Cd4SbAsCl2 in I-4, #82 / HSE06 hybrid DFT / formation energy from the elements: -0.51 eV per atom
Ti-Fe-Ni-Al compound TiFeNiAl in F-43m, #216 / r2SCAN meta-GGA / formation energy from the elements: -0.48 eV per atom
L21 SnCo2Mn, uniaxial strain ∥ [110]: -1.5% / DFT-LDA / net magnetic moment μ: 1.25 μ_B/atom; vs measured: unstrained SnCo2Mn (Fm-3m): saturation moment per atom = 1.27 μB (saturation magnetisation)
scandium indium nitride (Sc4In3N7) in R3m, #160, uniaxial strain ∥ [0001]: -1.5% / BEEF-vdW / cell volume per atom: 12.1 A^3/atom
Nb-Fe compound Nb5Fe in P4/mmm, #123, biaxial ε∥ = -0.8%, (001) plane / PBEsol+DMFT / max. long-lived d moment (PM state): 0.602 Bohr magnetons / maximum instantaneous local moment of a d shell: 1.923 Bohr magnetons / m*/m_band: 1.359
ordered GaP0.25As0.5Sb0.25 in R3m, #160 / GFN1-xTB (tight binding) / cell volume per atom: 24.8 A^3/atom
Hf-Au-Al compound HfAuAl in F-43m, #216, biaxial ε∥ = -0.5%, (001) plane / SCAN / calculated Eg: 0.82 eV
yttrium scandium nitride (YSc5N6) in P-3m1, #164 / r2SCAN meta-GGA / formation energy from the elements: -2.13 eV per atom